a learned potential, quasi-harmonic to first order, on a structure that the potential relaxed and DFT didn't run on Be3B2N (P-6m2) finished: mean linear thermal expansion at 300 K by a learned potential = 6.2 10⁻⁶/K, mean linear thermal expansion from 300 to 1000 K by a learned potential = 9.5 10⁻⁶/K, mean Grüneisen parameter at 300 K by a learned potential = 1.12, thermal pressure coefficient at 300 K by a learned potential = 3.56 MPa/K, thermal expansion along a at 300 K by a learned potential = 6.2 10⁻⁶/K, thermal expansion along b at 300 K by a learned potential = 6.2 10⁻⁶/K
r²SCAN+rVV10 run on Y2SrTe4 (P2/m) finished: Fröhlich coupling α of the electrons = 1.24, binding of the electrons' large polaron = 27.8 meV, Fröhlich coupling α of the holes = 1.25, binding of the holes' large polaron = 27.6 meV, mean energy of the longitudinal polar phonons = 22 meV, static permittivity behind the polarons = 13.5
r2SCAN meta-GGA run on GaZn3NaO5 (P1) finished: density-of-states mass of the electrons = 0.27 mₑ, electron mass in the lightest direction = 0.27 mₑ, electron mass in the heaviest direction = 0.28 mₑ, electrons' distance to the next band at their edge = 5.00 eV, density-of-states mass of the holes = 3.80 mₑ, hole mass in the lightest direction = 1.81 mₑ
r2SCAN meta-GGA run on Bi2Ba2O5 (Pbam) finished: net moment = 0.00 μB/atom
r2SCAN meta-GGA run on nickel monoaluminide (P2_13) finished: energy of formation = -0.64 eV/atom; vs lab value: NiAl (cubic, Pm-3m): formation enthalpy -118.4 kJ/mol (298 K)
r2SCAN meta-GGA run on LaCa2GeN (P4/mmm) finished: volume = 23.1 Å³/atom
r2SCAN meta-GGA run on ThBa2TeO6 (R-3) finished: density = 7.07 g/cm³, cohesive energy = 5.65 eV/atom
a learned potential, quasi-harmonic to first order, on a structure that the potential relaxed and DFT didn't run on DyPd2In (Fm-3m) finished: thermal expansion along c at 300 K by a learned potential = 15.3 10⁻⁶/K
r²SCAN+rVV10 run on Cu2AgAu7AlO2 (P3m1) finished: energy of formation = -0.70 eV/atom
r2SCAN meta-GGA run on V3Y2K3O12 (Ia-3d) finished: electronic permittivity = 3.43, lowest optical vibration = 66 cm⁻¹, highest vibration at Γ, with the longitudinal shift = 924 cm⁻¹, width of negative permittivity between 770 and 1250 cm⁻¹ = 132 cm⁻¹
r²SCAN+rVV10 run on CsInH4 (I-42m) finished: density = 2.94 g/cm³, energy above competing phases = 58 meV/atom, cohesive energy = 2.25 eV/atom
r²SCAN+rVV10 run on YInP2 (P3m1) finished: energy of formation = -0.89 eV/atom
r2SCAN meta-GGA run on zinc metavanadate (Pm) finished: energy of formation = -2.30 eV/atom
r2SCAN meta-GGA run on lithium antimonate (Pnna) finished: electronic permittivity by r2SCAN = 3.55
r²SCAN+rVV10 run on lithium metaphosphate (Pna2_1) finished: energy of formation = -2.46 eV/atom; vs lab value: LiPO3 (monoclinic, P2/c): formation enthalpy -1254.8 kJ/mol (298 K)
r²SCAN+rVV10 run on In3NaSe3 (Pnnm) finished: calculated Kane energy of the transition across the least direct gap = 0.00 eV
r²SCAN+rVV10 run on Li3LuF6 (C2) finished: density = 4.44 g/cm³, energy above competing phases = 108 meV/atom, cohesive energy = 5.08 eV/atom
r2SCAN meta-GGA run on skutterudite cobalt triantimonide finished: volume = 23.2 Å³/atom; vs lab value: volume 23.69 Å³/atom (diffraction)
r²SCAN+rVV10 with independent particles and HSE06's gap, at 589 nm run on cesium metaarsenite (Cc), gap: HSE06, wavelength: 589, thickness: 500 finished: refractive index at 589 nm, if that lies below the direct gap = 1.85, birefringence at 589 nm, if that lies below the direct gap = 0.074
an independent-particle absorption spectrum (PBE, shifted to HSE06's gap) run on MoBeSr2N4 (I-4), gap: HSE06, wavelength: 589, thickness: 500 finished: calculated height of the onset of absorption above the band gap = 0.04 eV, spread of the onset of absorption between polarisations = 0.32 eV, absorption coefficient at 589 nm = 0.00 per μm, limiting solar efficiency of a film 500 nm thick = 2.7 %, Abbe number = 12.8
r²SCAN+rVV10 run on Ca3PbSe4 (I4/mmm) (remark: or more) finished: hole mass in the heaviest direction = 50 mₑ
r²SCAN with independent particles and HSE06's gap, at long wavelengths run on AlInSiS4 (Fdd2) finished: long-wave birefringence by independent particles = 0.078, long-wave refractive index by independent particles = 2.30
r²SCAN+rVV10, from the Fermi surface run on Rh3YSi2 (Cccm) finished: mean plasma frequency = 2.99 eV
r²SCAN+D4 run on NbO2Cl2 (P-1) finished: calculated least direct gap = 1.39 eV
r²SCAN+rVV10 run on KGeClF2 (P2_1/m) finished: highest vibration at Γ, without the longitudinal shift = 559 cm⁻¹, strongest Raman line between 120 and 400 cm⁻¹ = 197 cm⁻¹, scattering efficiency of the strongest Raman line between 120 and 400 cm⁻¹ = 825.7 10⁻⁹ per cm and steradian, scattering efficiency of all the Raman lines between 120 and 400 cm⁻¹, longitudinal ones aside = 1088.0 10⁻⁹ per cm and steradian, share of the strongest Raman line between 120 and 400 cm⁻¹ in the spectrum's area = 32 %
r2SCAN meta-GGA run on GaPtGe (F-43m) finished: share of sunlight that a flat surface absorbs = 35 %, plasmonic quality −ε1/ε2 at 300 nm = 0.61, reflectance at 300 nm = 55 %, transmittance of daylight through a film 10 nm thick = 30 %, contrast of the reflectance between polarisations at 300 nm = 0 points, ratio of the second-greatest to the greatest of the three principal plasma energies = 1
r2SCAN meta-GGA run on sodium metavanadate (Cc) finished: calculated least direct gap = 2.00 eV; vs lab value: NaVO3 (C2/c): band gap 3.1 eV (powder, 295 K, diffuse reflectance)
r²SCAN+rVV10 run on Mg2PBr (R-3m) finished: energy of formation = -1.08 eV/atom
r²SCAN+rVV10 run on alpha-tantalum hemicarbide (P-3m1) finished: spin polarisation of the current, negative for the minority spin = 0.0 %, root-mean-square Fermi velocity = 6.33 10⁵ m/s, lowest plasma frequency of any direction = 3.79 eV, resistivity times mean free path = 21.9 10⁻¹⁶ Ω m², resistivity times mean free path, along the best axis = 19.3 10⁻¹⁶ Ω m², resistivity times mean free path, along the worst axis = 23.4 10⁻¹⁶ Ω m²
r2SCAN meta-GGA run on RaZnPF (P4/nmm) finished: density = 6.55 g/cm³, energy above competing phases = -15 meV/atom, cohesive energy = 3.82 eV/atom
r2SCAN meta-GGA run on ZrHfO2Se2 (R3m) finished: density = 6.87 g/cm³, energy above competing phases = 91 meV/atom, cohesive energy = 6.40 eV/atom
r2SCAN meta-GGA run on NbScB4 (Pmmm) finished: phonon-limited resistivity at 300 K along the best direction in r2SCAN = 8.67 μΩ cm